DFT results

According to r2SCAN, BaTiTe3 in Cmc21 has a volume per atom of 32.6 A^3/atom.
According to r2SCAN, rhombohedral LiAlO2 in R-3m has a volume per atom of 8.1 A^3/atom. Experimentally, LiAlO2 (P41212) has a volume of 10.52 Å³/atom (diffraction).
According to r2SCAN, Na6TiI8 in Fm-3m has a volume per atom of 35.1 A^3/atom.
At the r²SCAN+U level, FeB2O3F2 in Cm shows a volume per atom of 10.1 A^3/atom.
According to r²SCAN+rVV10, LaAgBi2 in P4/nmm has a volume per atom of 28.1 A^3/atom.
According to rev-vdW-DF2, GeH3I in Cmc21 has a volume per atom of 19.9 A^3/atom.
At the PBE level, Cs3KO in P63/mmc shows a volume per atom of 66.4 A^3/atom.
According to r2SCAN, hexagonal Ta2Nb3B4N3 in P-6m2 has a volume per atom of 10.0 A^3/atom.
At the r2SCAN level, Ca2ScAl3 in P63/mmc shows a volume per atom of 23.6 A^3/atom.
At the PBE level, tetragonal Ca3Be4(N3)2N4 in P4 shows a volume per atom of 12.3 A^3/atom.
According to r²SCAN+rVV10, rhombohedral SnCl2 in R-3 has a volume per atom of 36.4 A^3/atom. In experiments on SnCl2 (Pnma), the volume is 26.49 Å³/atom (diffraction).
At the r2SCAN level, hexagonal Zr5Ge3 in P63/mcm (no spin) shows a volume per atom of 19.9 A^3/atom.
According to r²SCAN+rVV10, cubic Eu3AsI3 in I4132 has a volume per atom of 36.4 A^3/atom.
According to r²SCANh, triclinic CuFe(CO3)2 in P-1 has a volume per atom of 9.5 A^3/atom.
According to r²SCAN+U, RaFeO3 in C2/c has a volume per atom of 15.0 A^3/atom.
According to r²SCAN+rVV10, rhombohedral CsRb4AgBi2 in R-3m has a volume per atom of 43.0 A^3/atom.
According to PBE, cubic Rb3VSe4 in I-43m has a volume per atom of 36.4 A^3/atom.
At the r²SCAN+U level, orthorhombic VF2 in P21212 shows a volume per atom of 12.2 A^3/atom. Measurements on VF2 (P42/mnm) find a volume of 12.44 Å³/atom (diffraction).
According to r2SCAN, cubic LiMg2Pt in Fm-3m has a volume per atom of 16.2 A^3/atom.
At the r2SCAN level, CsKSrWO5 in P4/nmm shows a volume per atom of 17.5 A^3/atom.
At the r2SCAN level, monoclinic MnCoGe2 in P21 shows a volume per atom of 13.0 A^3/atom.
At the r²SCAN+rVV10 level, orthorhombic TlCuHgTe2 in Pnma shows a volume per atom of 28.7 A^3/atom.
According to HSE06, tetragonal La2SbO2 in I4/mmm has a volume per atom of 22.9 A^3/atom.
According to PBE, orthorhombic Tl2AlF5 in Cmcm has a volume per atom of 19.4 A^3/atom. In experiments on Tl2AlF5 (Cmcm), the volume is 19.32 Å³/atom (diffraction).